First-principles data

PBEsol+SOC predicts that vacancy-ordered double perovskite Rb2TiCl6 [Fm-3m] has a mean atomic volume of 27 Å³ per atom. As measured, it has a volume of 27.13 Å³/atom (diffraction).
rSCAN predicts that ordered Ta0.5Nb0.5Mo [#225] has a mean atomic volume of 17 Å³ per atom.
MACE-MPA-0 (machine-learned potential) predicts that the lanthanum hafnium niobium oxide LaHf2NbO8 [#82] has a mean atomic volume of 13 Å³ per atom.
HSE06 gives YZn2Al2 intermetallic [#69] a mean atomic volume of 18 Å³ per atom.
HSE12s predicts that the titanium niobium carbide TiNb3C3 [#160] has a mean atomic volume of 12 Å³ per atom.
rev-vdW-DF2 gives the potassium thorium iodide K2ThI6 [#162] a mean atomic volume of 48 Å³ per atom.
PBEsol predicts that the lutetium thallium selenide LuTlSe2 [#166] has a mean atomic volume of 27 Å³ per atom.
PBEsol predicts that Br2ClCsPb [#36] has a mean atomic volume of 36 Å³ per atom.
EAM (force field) gives NiAu4Cu2 intermetallic [#139] a mean atomic volume of 16 Å³ per atom.
HSE06 predicts that GaGe2In2ScSe6 [#5] has a mean atomic volume of 25 Å³ per atom.
rVV10 predicts that Cl2LaSe2 [#12] has a mean atomic volume of 30 Å³ per atom.
r²SCAN predicts that Rb2Sn2PSb [P3m1] has a mean atomic volume of 35 Å³ per atom.
LDA predicts that Mo2RhAl intermetallic [#47] has a mean atomic volume of 14 Å³ per atom.
r²SCAN predicts that the zinc aluminum telluride ZnAl2Te4 [#82] has a mean atomic volume of 31 Å³ per atom.
rigid-ion Morse (force field) gives ordered Sn0.5Si0.5O2 [#82] (under 10 GPa pressure) a mean atomic volume of 12 Å³ per atom.
HSE06 gives FeGaPb intermetallic [#216] (remark: not the ground state) a mean atomic volume of 21 Å³ per atom.
r2SCAN+D3(BJ) gives Tl4H4Te3Se [P1] a mean atomic volume of 29 Å³ per atom.
AM05 predicts that the indium gallium aluminum nitride In3GaAl2N6 [#156] (-2.4% (0001) biaxial strain) has a mean atomic volume of 13 Å³ per atom.
PET-OMat-S (machine-learned potential) gives Cu2Se3Si [#36] a mean atomic volume of 21 Å³ per atom.
AM05 predicts that c-Zr3N4 [I-43d] has a mean atomic volume of 11 Å³ per atom. When it is measured, the volume is 10.94 Å³/atom (diffraction).
SevenNet-0 (machine-learned potential) gives Mg3Sc4Rh intermetallic [#123] (remark: doubtful: it relaxed to a cell whose proportions differ from the given one's by over 8%) a mean atomic volume of 22 Å³ per atom.
HSE06 predicts that the yttrium manganese germanide YMn2Ge2 [#139] (remark: doubtful) has a mean atomic volume of 19 Å³ per atom.
SevenNet-0+D3(BJ) (machine-learned potential) predicts that TaNbO2Br4I2 [Cm] (+0.8% uniaxial strain along [001]) has a mean atomic volume of 27 Å³ per atom.
r²SCAN predicts that ScBiS3 [P21/m] has a mean atomic volume of 26 Å³ per atom.